compound  space group  method  result  observed
Al1 Mn2 Pd9  #164  HSE  DOS within ~0.4 eV of EF 0.496 states/eV per atom; degree of spin polarisation around EF -37.42 %; maximum phonon frequency at Γ (simulation cell) 228.7 cm^-1; largest local magnetic moment (spin contribution) 4.485 μ_B; ΔE_mix vs. Pm-3m MnPd3 and Pm-3m AlPd3 -0.291 meV per atom  -
Au1 Mg1 Si2 Sr1  #22  r2SCAN+SOC  DOS within ~0.4 eV of EF 0.225 states/eV per atom  -
Nb6 Se4 Ta1 V1  #107  optB88-vdW  DOS within ~0.4 eV of EF 0.612 states/eV per atom  -
Eu1 La1 Po2  #123  HSE12  DOS within ~0.4 eV of EF 0.323 states/eV per atom; degree of spin polarisation around EF 2.92 %; largest local magnetic moment (spin contribution) 7.002 μ_B  -
VMoO5  P4/n  LDA  DOS within ~0.4 eV of EF 0.230 states/eV per atom; degree of spin polarisation around EF 23.45 %; largest local magnetic moment (spin contribution) 0.629 μ_B  ordered moment = 0.41 μB (for V, 2 K, neutron powder diffraction)
Al1 In2 N2 P1  #156  GGA-PBEsol  DOS within ~0.4 eV of EF 0.069 states/eV per atom; VRH shear modulus G 40.41 GPa; VRH Young's modulus 108.1 GPa; elastic tensor component C11 164.9 GPa; elastic tensor component C12 81.09 GPa; elastic tensor component C13 73.55 GPa  -
Ti2Cu  Fmmm  AM05  DOS within ~0.4 eV of EF 0.807 states/eV per atom  -
BaRhGe3  Fmm2  HSE  DOS within ~0.4 eV of EF 0.354 states/eV per atom  -